- ClGdS (space group P4/nmm): LDA net moment 2.33 μB per atom
- Cl₂CoF₂Na₂ (space group C2/m), ↑↑↓↓: r²SCAN net moment 0.00 μB per atom
- FePt₄Zr (space group F4̄3m): GAM net moment 0.52 μB per atom
- AlNiTcTi (space group F4̄3m), fixed TiTcPtAl cell: HSE06 net moment 0.00 μB per atom
- CoIrMgSn (space group F4̄3m): vdW-DF-cx net moment 0.06 μB per atom
- Np₂Te₅ (space group P4₂/nmc), uniaxially strained by +1.5% along [110]: HSE06 net moment 0.99 μB per atom
- Ni₂O₄Si (space group Fd3̄m), biaxially strained by +2% in the (001) plane: HSE06 net moment 0.57 μB per atom
- FeCo4Cu3 (space group Pmmm), +2% biaxial strain in the (100) plane: PBEsol net moment 1.15 μB per atom
- MoNbPt₆ (space group P4/mmm), biaxially strained by -1.5% in the (001) plane: PBEsol net moment 0.32 μB per atom
- B₂CoMn (space group Pmc2₁): HSEsol net moment 0.95 μB per atom [lab value: Co0.5Mn0.5B (alloy, Pnma): saturation moment per atom = 0.4245 μB (VSM)]
- FeNi₃Pd₃Pt (space group Pmm2): PBEsol net moment 0.80 μB per atom
- CuMn₂Ni₅ (space group I4/mmm): r²SCAN net moment 1.27 μB per atom